First-principles data

crystal, space group, case, measured, functional, result
O5Si2Sr, P-1, -, -, r²SCAN+rVV10, formation energy from the elements -3.15 eV per atom
A15 GeNb3, Pm-3n, (111)-oriented surface, -, DFT (r2SCAN), surface energy per unit area 2.03 J m-2
MnP-type TeZr, -, -, "volume = 24.20 Å³/atom (293 K, diffraction)", r²SCAN+rVV10, volume per atom 24.5 Å³ per atom
Bi4Cu3La3, I-43d, -, -, r²SCAN+rVV10, bulk modulus B_0 71 GPa